DFT results

* MgHgO2 (R-3m): r2SCAN+rVV10 average volume per atom 13.1 Å³/atom
* Ba2Ge (Fm-3m, cubic): DFT-r2SCAN average volume per atom 43.0 Å³/atom; vs experiment: Ba2Ge (Pnma): volume 38.42 Å³/atom (diffraction)
* CaGa2O4 (Pna21): r2SCANh average volume per atom 12.9 Å³/atom; vs experiment: volume 12.69 Å³/atom (diffraction)
* BiTe2 (C2/m, monoclinic), no spin: r2SCAN+rVV10 average volume per atom 35.0 Å³/atom
* Sc4Hf3O12 (P-1, triclinic): DFT-r2SCAN average volume per atom 11.6 Å³/atom
* FeGeSi (Cmce, orthorhombic): DFT-r2SCAN average volume per atom 13.2 Å³/atom
* MnAl6C5 (P2/c, monoclinic): DFT-r2SCAN average volume per atom 11.4 Å³/atom
* Y3Mg3N5 (P6_3/mmc, hexagonal): DFT-HSE06 average volume per atom 13.6 Å³/atom